Task: estimate the DFT-HSE06 result for Ag2Cu2AlInGa2Se4Te4 in C2 (+1% biaxial strain in the (100) plane).
Answer: calculated bandgap 1.2 eV

Task: estimate the WC result for TiWAs2 in Pmc21, No. 26.
Answer: calculated bandgap 0.0 eV

Task: estimate the BLYP result for TaNb2W4Ti in R-3m, No. 166.
Answer: calculated bandgap 0.0 eV

Task: estimate the vdW-DF3-opt2 result for Ru2NiAl2 in I4mm, No. 107.
Answer: calculated bandgap 0.0 eV

Task: estimate the optB88-vdW result for SrCa4Ag5 in P4/mmm (-0.5% biaxial strain in the (001) plane).
Answer: calculated bandgap 0.0 eV

Experiment gives MnPt (P4/mmm) a band gap of 0 eV (metallic, no gap).
Q: What does DFT-r2SCAN give for MnPt (platinum manganese) in Amm2, No. 38 (remark: not the ground state)?
A: The calculated bandgap is 0.0 eV.

Q: What does r²SCAN+D3(BJ) give for Pt2Re2Se5Te3 in P3m1?
A: The calculated bandgap is 0.0 eV.

Q: What does DFT-r2SCAN give for Ba3SrNb2O9 in P-3m1, No. 164 ([11-20] axis strained uniaxially by +2.4%)?
A: The calculated bandgap is 3.3 eV.

Task: estimate the DFT-HSE06 result for Hf5ZrGa2O2 in Amm2, No. 38.
Answer: calculated bandgap 0.0 eV

As measured, GaS (3-layer polytype, R-3m) has a band gap of 2.55 eV (film, room-temperature photoluminescence).
Task: estimate the DFT (LDA) result for GaS (gallium monosulfide) in R-3m, No. 166 (P = 4 GPa).
Answer: calculated bandgap 1.2 eV

Task: estimate the vdW-DF-cx result for Fe6BN2 in P-31m, No. 162 (P = 15 GPa).
Answer: calculated bandgap 0.0 eV

Task: estimate the r²SCAN+rVV10 result for Li14Mn2O9 in P-3, No. 147 (ε_biax = +2% in the (0001) plane).
Answer: calculated bandgap 2.4 eV

Q: What does DFT-HSE06 give for hexagonal zirconium(II) oxide (P = 15 GPa)?
A: The calculated bandgap is 0.0 eV.

Task: estimate the TASK result for In4AlP2Sb3 in C2, No. 5.
Answer: calculated bandgap 1.2 eV

Q: What does DFT-PBEsol give for PtAuF4 in C2/m, No. 12?
A: The calculated bandgap is 0.0 eV.

Q: What does DFT-r2SCAN give for CaZnCdSeO6 in R3 (remark: doubtful: the cells may differ in a second way, such as a distortion that only some of them made, so their differences needn't come from the stated change)?
A: The calculated bandgap is 2.2 eV.

Task: estimate the DFT-PBEsol result for MnPt2Pd8 in C2/m (spins ferromagnetic).
Answer: calculated bandgap 0.0 eV

Task: estimate the DFT-PBEsol result for InFeIr2 in Fm-3m, No. 225 (using the MgFeIr2 cell parameters).
Answer: calculated bandgap 0.0 eV

Measurements on SrCl2 (Fm-3m) find a band gap of 7.5 eV (Cl K and L2).
Q: What does DD-RSH-CAM give for cubic strontium dichloride?
A: The calculated bandgap is 8.3 eV.

Q: What does DFT-PBEsol give for Sc4SnAsTe2 in P2/m, No. 10 (using the Sc4GeAsTe2 cell parameters)?
A: The calculated bandgap is 0.0 eV.

Q: What does DFT-HSE06 give for TiVS3Se in Pm?
A: The calculated bandgap is 0.0 eV.

Q: What does DFT-r2SCAN give for Ba2Pt4CuGe3 in P-4m2, No. 115 (using the Ba2Au4CuGe3 cell parameters)?
A: The calculated bandgap is 0.0 eV.

Q: What does WC give for Y3Sc3RhPbSi in P-6, No. 174?
A: The calculated bandgap is 0.0 eV.

Q: What does PBEsol+SOC give for CoPt5 in Cmmm, No. 65?
A: The calculated bandgap is 0.0 eV.